Calculated properties

[TASK] stannite InZn₂CuS₄ (I4̄2m): calculated bandgap energy = 1.84 eV
[rVV10] 1T-vanadium ditelluride (P3̄m1), -4.5% biaxial strain in the (0001) plane: frequency of the lowest Γ-point optical mode (negative values denote imaginary frequencies) = 97.37 cm-1
[MACE-MPA-0+D3(BJ) (machine-learned potential)] Zn₄Cd₃Se₇ (R3m), +2% biaxial strain in the (0001) plane, other dimensions held (remark: without LO-TO splitting): maximum zone-center phonon frequency (no LO-TO splitting) = 220 cm-1
[HSEsol] CuAu-ordered GaAlN2 (P-4m2): calculated minimum direct energy gap = 4.123 eV
[HISS] β-cobalt pyroarsenate (C2/m), at 10 GPa: frequency of the lowest Γ-point optical mode (negative values denote imaginary frequencies) = -447.0 cm-1
[DFT (LDA)] TiZr₃O (Pm3̄m): calculated bandgap energy = 0.00 eV
[DFT (LDA)] ordered In₀.₂₅Ga₀.₇₅N (Pm) (remark: doubtful: it includes the strain energy of another functional's geometry): formation enthalpy = -0.61 eV per atom
[DFT (r2SCAN)] Al₂Hg₂Sr (I4/mmm): formation enthalpy = -0.36 eV per atom
[r²SCAN+rVV10] BiPbPtO₆ (P312), +2.4% biaxial strain in the (0001) plane, other dimensions held: DOS within ~0.2 eV of EF = 0.379 states/eV per atom
[hybrid DFT (HSE06)] Au₂RbCs₃HCl (Pm): volume = 43.7 A^3/atom
[DFT (r2SCAN)] zincblende zinc(II) selenide, +2.25% uniaxial strain along [110], other dimensions held: strain energy Es = 3.928 meV atom⁻¹, σ_uniaxial (tensile > 0) = 2.413 GPa
[MACE-MPA-0 (machine-learned potential)] Ir₂HfY (P4/mmm): volume = 19.0 A^3/atom
[r²SCAN+SOC] Mo₉W₂Nb (Immm): DOS within ~0.4 eV of EF = 0.531 states/eV per atom, enthalpy of mixing ΔH_mix from the Immm end members NbMo₃ and WMo₃ = -4.389 meV atom⁻¹
[MACE-MPA-0 (machine-learned potential)] TiVGe (I4/mmm), -0.5% uniaxial strain along [100]: strain energy Es = 0.136 meV atom⁻¹, σ_uniaxial (tensile > 0) = -0.584 GPa
[r²SCAN0] chalcopyrite copper aluminum telluride, +1.5% biaxial strain in the (100) plane: calculated minimum direct energy gap = 3.126 eV, strain energy Es = 2.702 meV atom⁻¹, half-trace of the in-plane stress tensor (compression negative) = 1.075 GPa [experimental value: unstrained CuAlTe2 (I-42d): band gap = 2.06 eV]
[hybrid DFT (HSE06)] MoP2 (C2/m), at 12 GPa: frequency of the lowest Γ-point optical mode (negative values denote imaginary frequencies) = 200.2 cm-1
[DFT (r2SCAN)] anhydrous copper nitroprusside (CuFeC₅N₆O), +1.2% biaxial strain in the (001) plane: frequency of the lowest Γ-point optical mode (negative values denote imaginary frequencies) = 23.70 cm-1
[hybrid DFT (HSE06)] RbIn2 (Imma), on the lattice of CsIn2: DOS within ~0.2 eV of EF = 0.633 states/eV per atom
[BEEF-vdW] AgAu₄ (C2/m): DOS within ~0.4 eV of EF = 0.272 states/eV per atom
[RS-DDH] SiSSe (C2/m), at 2 GPa: calculated minimum direct energy gap = 4.034 eV
[DFT (r2SCAN)] AlZn₂Pt₃ (Cmmm): formation enthalpy = -0.76 eV per atom
[DFT (PBEsol)] Ag₂SrTe₂ (I4/mmm): conduction-band effective mass = 0.20 m₀
[RPA@r²SCAN] PbCuPtMg (F4̄3m): formation enthalpy = -0.23 eV per atom
[DFT (r2SCAN)] AlInCu₂Te₄ (I4̄): calculated minimum direct energy gap = 0.951 eV
[DFT (PBEsol)] InTaO4 (C2/m), +0.75% uniaxial strain along [010]: frequency of the lowest Γ-point optical mode (negative values denote imaginary frequencies) = 63.70 cm-1, average ε∞ = 4.279, directionally averaged long-wavelength refractive index = 2.069
[TPSS] NbWV4 (F-43m), on the lattice of MnWV4: DOS within ~0.2 eV of EF = 0.471 states/eV per atom
[vdW-DF-cx] Zr2N (Pnnm): DOS within ~0.2 eV of EF = 0.522 states/eV per atom
[r²SCAN+rVV10] ruthenium monophosphide (Pnma): DOS within ~0.2 eV of EF = 0.514 states/eV per atom
[DFT (PBEsol)] Mg₄CdS₄Se (I4̄m2): calculated minimum direct energy gap = 2.474 eV
[SevenNet-l3i5 (machine-learned potential)] InAgTi₆ (Pm3̄): νH = 0.417, aggregate compressional wave velocity VP = 4.701 km s⁻¹, polycrystalline transverse sound velocity = 1.769 km s⁻¹, ΘD (elastic) = 230.1 K
[optB88-vdW] Ag2AuTlTiTe4 (P-42m): hole effective mass (harmonic mean over directions) = 0.413 m₀, C11 = 41.04 GPa, C12 = 27.97 GPa, C13 = 27.90 GPa, C33 = 40.58 GPa
[r²SCAN+SOC] CuPdPO (P4/nmm): volume = 15.4 A^3/atom